First-principles data

## GeSc$_4$Te$_3$ (space group Cmmm), P2/m order
MACE-MPA-0 (machine-learned potential) results
volume per atom: 25 Å3/atom

## Ag$_3$BaGa$_4$PdSr (space group I2$_1$2$_1$2$_1$), +3% uniaxial strain along [001]
PET-MAD-S 1.6 (machine-learned potential) results
E$_{strain}$: 2.480 meV atom⁻¹
longitudinal stress in uniaxial tension (+) or compression (−): 1.135 GPa

## L12 Au$_3$Cu, +2% biaxial strain in the (111) plane
r2SCAN+D3(BJ) results
remark: doubtful
DOS within ~0.2 eV of E$_F$: 0.293 states/eV per atom
avg. Fermi velocity v$_F$: 9.480 10⁵ m/s

## C$_{22}$H$_{18}$N$_4$O$_6$S$_2$ (space group P2$_1$/c), +1% uniaxial strain along [100]
HSE06+D3 results
calculated electronic band gap: 2.1 eV

## ordered AlP$_{0.125}$As$_{0.625}$Sb$_{0.25}$ (space group R3m)
PET-OMat-S (machine-learned potential) results
bulk elastic modulus: 63 GPa

## GeInTi$_2$ (space group P4/mmm)
HSE12s results
DOS within ~0.2 eV of E$_F$: 0.325 states/eV per atom
avg. Fermi velocity v$_F$: 5.962 10⁵ m/s

## C$_6$ClI$_2$N$_3$O$_6$ (space group C2)
HSE06+D3(BJ) results
remark: doubtful
orientationally averaged effective hole mass (harmonic average): 4.385 m₀

## N-Nb$_2$O$_5$
HISS results
calculated minimum direct energy gap: 4.341 eV
orientationally averaged effective hole mass (harmonic average): 9.225 m₀
experimental value: Nb2O5 (orthorhombic, Pbam): band gap = 3.5 eV

## CoCrO$_6$Pr$_2$ (space group R$\bar{3}$)
HSE06 results
remark: doubtful
calculated electronic band gap: 3.0 eV

## B20 AlPt (space group P2$_1$3), -2.4% uniaxial strain along [001]
MEAM (force field) results
E$_{strain}$: 7.916 meV atom⁻¹
longitudinal stress in uniaxial tension (+) or compression (−): -7.471 GPa

## AlAs$_5$BGa$_3$ (space group R3m)
HSE06 results
calculated minimum direct energy gap: 0.663 eV
orientationally averaged effective hole mass (harmonic average): 0.166 m₀

## stannite Cu2CdSnS4 (space group I-42m), +1% uniaxial strain along [110]
HSE06 results
calculated electronic band gap: 1.2 eV
experimental value: unstrained Cu2CdSnS4 (tetragonal, I-42m): band gap = 1.4 eV

## H$_2$HfS$_2$ (space group C2/m)
rev-vdW-DF2 results
ΔH$_f$: -1.0 eV per atom

## Ag$_3$AlCuTi (space group Amm2)
PBEsol+SOC results
DOS within ~0.2 eV of E$_F$: 0.371 states/eV per atom

## Mg3NbIr4 (space group I4/mmm)
PBEsol results
ΔH$_f$: -0.4 eV per atom

## C$_2$Cl$_4$N$_3$P (space group Cmcm)
rVV10 results
volume per atom: 19 Å3/atom

## Ca$_4$O$_{10}$Zr$_3$ (space group I4/mmm)
HSE06 results
a-axis length: 4.103 Å
lattice constant c: 28.33 Å
density: 4.135 g/cc
mean nearest-neighbour distance: 2.159 Å
minimum first-shell coordination distance d$_{min}$ of O: 2.038 Å
longest O bond length in the first coordination shell: 2.182 Å

## MgHgZn2TeSe3 (space group Cc)
PBEsol results
volume per atom: 26 Å3/atom

## InPTeZn (space group R3m)
PBEsol results
orientationally averaged effective hole mass (harmonic average): 0.142 m₀

## CuPtSr$_2$ (space group P6$_3$/mmc), +3% biaxial strain in the (0001) plane
r2SCAN+SOC results
volume per atom: 34 Å3/atom

## LiRhTlV (space group F$\bar{4}$3m), on the lattice of LiTaRhTl
PET-OMat-S+D3(BJ) (machine-learned potential) results
bulk elastic modulus: 90 GPa

## InGaN2 (space group R3m), +2.4% shear strain between [11-20] and [1-100]
r2SCAN results
calculated electronic band gap: 0.5 eV
experimental value: In0.5Ga0.5N (alloy, wurtzite, P63mc): band gap = 1.75 eV (film, 295 K, optical absorption)

## scheelite-type O$_4$VY
r2SCANh results
calculated electronic band gap: 4.2 eV
experimental value: O4VY (I41/amd): optical gap = 4.0 eV (absorption edge, approximate)

## Hf$_2$PtW (space group P4/mmm)
r2SCAN results
bulk elastic modulus: 190 GPa

## Rh$_3$V (space group P6$_3$/mmc), on the lattice of VCu3
PBEsol results
DOS within ~0.2 eV of E$_F$: 0.516 states/eV per atom

## CGaTi$_3$ (space group Pm$\bar{3}$m)
HSE06 results
volume per atom: 14 Å3/atom

## FeIr$_2$Mo (space group Pmmm)
PBEsol+SOC results
remark: not the ground state
DOS within ~0.2 eV of E$_F$: 0.813 states/eV per atom
maximum spin magnetic moment on a single atom: 2.456 Bohr magnetons
largest magnitude of the atomic orbital moment μ$_L$: 0.084 Bohr magnetons

## MgTi3Co4 (space group R-3m)
LDA results
DOS within ~0.2 eV of E$_F$: 0.974 states/eV per atom
spin polarization ratio near the Fermi energy: 10.61 %
maximum spin magnetic moment on a single atom: 0.373 Bohr magnetons

## O$_9$Pb$_3$TaTi$_2$ (space group P$\bar{3}$m1)
r2SCAN results
calculated electronic band gap: 0.0 eV

## MnPtCo4 (space group Cmmm)
AM05 results
remark: doubtful: it includes the strain energy of another functional's geometry
ΔH$_f$: 0.0 eV per atom

## Ba$_4$O$_8$RuTi (space group Cmmm)
PBEsol results
DOS within ~0.4 eV of E$_F$: 0.268 states/eV per atom
spin polarization ratio near the Fermi energy: -88.90 %
maximum spin magnetic moment on a single atom: 1.308 Bohr magnetons

## Nb4CoPt3Ge4 (space group Pm)
r2SCAN results
a-axis length: 6.483 Å
lattice parameter b: 3.850 Å
lattice constant c: 7.443 Å
density: 11.68 g/cc
mean nearest-neighbour distance: 2.504 Å
cell angle beta (conventional cell): 90.35 degrees